Simulation summary

formula & space group & case & functional & result & lab value \\
\hline
PtAuIn & Imma & - & GGA-PBEsol & N(E) within ~0.2 eV of EF 0.218 states/eV per atom; polycrystalline shear modulus in the Voigt-Reuss-Hill approximation 49.82 GPa; aggregate Young's modulus Y (VRH) 132.3 GPa; Poisson's ratio (Voigt–Reuss–Hill average) 0.328; longitudinal sound velocity vl (polycrystalline) 3.781 km/s; polycrystalline transverse sound velocity 1.914 km/s & - \\
SiBiTe3 & P-31m & - & HSE06+D3 & wavenumber of the lowest-lying optical phonon at the Brillouin zone centre (negative if imaginary) 23.60 cm⁻¹ & - \\
MgGe2I6 & C2/m & - & vdW-DF-C09 & effective mass of electrons 0.50 m_e & - \\
Fe2Pd & Cmmm & - & MACE-MPA-0 (machine-learned potential) & wavenumber of the lowest-lying optical phonon at the Brillouin zone centre (negative if imaginary) 112.8 cm⁻¹ & - \\
NbMo3Se2Te6 & P3m1 & - & r²SCAN+rVV10+SOC & N(E) within ~0.4 eV of EF 0.227 states/eV per atom; max. atomic spin moment ms 0.531 μ_B; magnitude of the largest atomic orbital magnetic moment 0.005 μ_B & - \\
CsIrS2 & R3m & - & GGA-PBEsol & B0 78 GPa & - \\
defect chalcopyrite zinc gallium telluride & - & - & r2SCAN meta-GGA & theoretical Eg^dir 1.556 eV & band gap 1.35 eV (defect chalcopyrite, 298 K, structure assignment uncertain) \\
ZrTi2AgN & P4/mmm & - & HSE06 hybrid DFT & mean atomic volume 15.2 Å³/atom & - \\
NbMo2Al & Ama2 & fixed WMo2Al cell & r2SCAN meta-GGA & average nearest-neighbor distance 2.545 Å; average distance from the Nb site to its 14 nearest neighbors 2.881 Å & - \\
cubic aluminum arsenide & - & pressure: 4.5 GPa & SCAN & mean atomic volume 21.6 Å³/atom & AlAs (F-43m) at ambient pressure: volume 22.67 Å³/atom (diffraction) \\
YAl3Hf2N4 & Cm & - & HSE06+D3(BJ) & mean atomic volume 12.4 Å³/atom & - \\
BaSrZn2In2 & P-3m1 & - & HSE06 hybrid DFT & N(E) within ~0.2 eV of EF 0.328 states/eV per atom; polycrystalline shear modulus in the Voigt-Reuss-Hill approximation 23.98 GPa; aggregate Young's modulus Y (VRH) 58.32 GPa; C11 82.37 GPa; C12 20.41 GPa; C13 16.15 GPa & - \\
CaAuAg & Imma & fixed CaRhAg cell & rev-vdW-DF2 & theoretical energy gap 0.00 eV & - \\
BaCaSr4In2O2 & I4/mmm & - & vdW-DF3-opt1 & mean atomic volume 27.0 Å³/atom & - \\
Y3IrNi2 & P4/mmm & - & MACE-MPA-0 (machine-learned potential) & wavenumber of the lowest-lying optical phonon at the Brillouin zone centre (negative if imaginary) 51.45 cm⁻¹ & - \\
β-aluminum titanate & - & ε_[010] = +1.2%, uniaxial & r2SCAN meta-GGA & energy relative to the unstrained structure 1.313 meV per atom; uniaxial tensile stress (negative in compression) 3.453 GPa & - \\